Computed values

Formula; Space group; System; expt.; Functional; Remark; Result
BeZnI2Br2; C2; -; -; SevenNet-l3i5+D3(BJ) (machine-learned potential); -; volume per atom 31.1 Å^3/atom
tetragonal Pd₃FeAg₂; P4/mmm; -; -; HSEsol; -; volume per atom 15.0 Å^3/atom
tetragonal YGe₂TaO₈; I-4m2; -; -; PBEsol; doubtful; conduction-band effective mass 1.53 m₀
rhombohedral MgHfF₆; R-3; -; -; revPBE0+SOC; without LO-TO splitting; highest optical phonon frequency at Γ 650 1/cm
In2AlSbAs2; Cm; -; -; PET-OMAD-S (machine-learned potential); -; softest optical mode frequency at q = 0 (negative if unstable) 46.95 1/cm
cubic InCuSb; F-43m; on the lattice of AgCuSb; -; PBEsol; -; resistivity ρ at 300 K 7.0 micro-ohm cm
monoclinic ReMo₂S₃Se₂Te; Cm; -; -; rVV10; -; volume per atom 20.7 Å^3/atom
Fr2MoOCl5; I4mm; -; -; PBEsol; -; softest optical mode frequency at q = 0 (negative if unstable) 20.73 1/cm
tetragonal CoNi₅; P4/mmm; +1.6% uniaxial strain along [110], other dimensions held; -; r2SCAN+rVV10; -; magnetic moment per atom 0.94 μ_B/atom
orthorhombic ZnV₂O₆; Amm2; +2% biaxial strain in the (001) plane; -; WC; -; "energy difference ΔE with respect to the unstrained lattice 6.130 meV atom⁻¹; average of the two in-plane principal stresses (tension taken as positive) 3.127 GPa"
rhombohedral CaCuF₆; R-3; -0.8% biaxial strain in the (0001) plane; -; r2SCAN; -; "lattice parameter c 14.28 Å; density 3.540 g cm⁻³; mean nearest-neighbour (NN) spacing 1.875 Å; minimum first-shell distance around Cu 1.817 Å; distance from Cu to its farthest first-shell neighbor 1.817 Å; out-of-plane strain ε_⊥ for the (0001) orientation 0.577 %"
orthorhombic ordered Rb₀.₅Na₀.₅Mg₀.₅Zn₀.₅As; Pmm2; -; -; HSE06; -; theoretical energy band gap 0.95 eV
monoclinic RbLiCdO₂; C2/m; -; -; HISS; -; theoretical lowest direct band-gap energy E_dir 3.376 eV
trigonal ScY₃Ga₂N₆; P3m1; -; -; r2SCAN; without LO-TO splitting; highest optical phonon frequency at Γ 690 1/cm
Mo2Cr3Fe; R-3m; at 8 GPa; -; PBEsol; -; softest optical mode frequency at q = 0 (negative if unstable) 144.3 1/cm
δ-AuSn; P63/mmc; +0.5% uniaxial strain along [11-20]; -; r2SCAN; -; "electronic density of states near the Fermi level (within about 0.2 eV) 0.312 states/eV per atom; ⟨v_F⟩ 11.84 10⁵ m/s; orientationally averaged unscreened plasma frequency 7.458 eV; orientationally averaged ρλ figure of merit 11.02 10⁻¹⁶ Ω m²"
monoclinic Zr₂GaS₄; P2/m; -; -; SG4; -; ΔE_f -1.28 eV atom⁻¹
tetragonal TaW₄; I4/m; -; -; r2SCAN+SOC; -; ΔE_f -0.08 eV atom⁻¹
black phosphorus (P); -; +3% shear strain between [100] and [001]; -; LDA; -; "electronic density of states near the Fermi level (within about 0.2 eV) 0.054 states/eV per atom; energy difference ΔE with respect to the unstrained lattice 4.030 meV atom⁻¹; shear stress 2.411 GPa"
hexagonal ordered CaCuP₀.₅As₀.₅; P-6m2; -; -; PBEsol; -; volume per atom 18.6 Å^3/atom
orthorhombic Si₂Te; Cmcm; at 2 GPa; -; vdW-DF-C09; -; theoretical energy band gap 0.00 eV
CsOsF6; R-3; +3% uniaxial strain along [1-100]; unstrained CsOsF6 (R-3): c = 8.12 Å (powder XRD); HSE06; -; "lattice parameter c 8.238 Å; density 4.528 g cm⁻³; mean nearest-neighbour (NN) spacing 2.044 Å"
tetragonal Mo₂WB₂; P4/mbm; -; -; PET-MAD-S 1.6 (machine-learned potential); -; softest optical mode frequency at q = 0 (negative if unstable) 114.7 1/cm
cubic Zn₃Al; Pm-3m; -; -; r2SCAN; -; resistivity ρ at 300 K 4.5 micro-ohm cm
orthorhombic IrAsTe; Pmn2₁; +1% biaxial strain in the (100) plane; -; HSE06; -; theoretical energy band gap 0.58 eV
monoclinic ordered Cd₀.₂₅Zn₀.₇₅Se₀.₅Te₀.₅; Cm; -; -; HSE06; -; theoretical lowest direct band-gap energy E_dir 1.512 eV
orthorhombic W₅Ag; Cmmm; -1% biaxial strain in the (001) plane; -; EAM (force field); without LO-TO splitting; highest optical phonon frequency at Γ 229 1/cm
tetragonal Fe₂PtPd; P4/mmm; +1.6% biaxial strain in the (001) plane; -; PBEsol; -; magnetic moment per atom 1.66 μ_B/atom
trigonal PdAuIn₂; P-3m1; -; -; r2SCAN; -; volume per atom 21.2 Å^3/atom
tetragonal PtAu₃; P4/mmm; -; -; r2SCAN; -; "a-axis length 2.903 Å; lattice parameter c 8.047 Å; density 19.25 g cm⁻³; mean nearest-neighbour (NN) spacing 2.854 Å"
tetragonal MgSc₂SiN₄; I-42m; -; -; RS-DDH; -; theoretical lowest direct band-gap energy E_dir 4.416 eV
Cs3KAu2AsP; Pm; +1% biaxial strain in the (001) plane; -; PBEsol; doubtful; "mean clamped-ion dielectric constant 7.417; n_avg (long-wavelength limit, mean over directions) 2.723"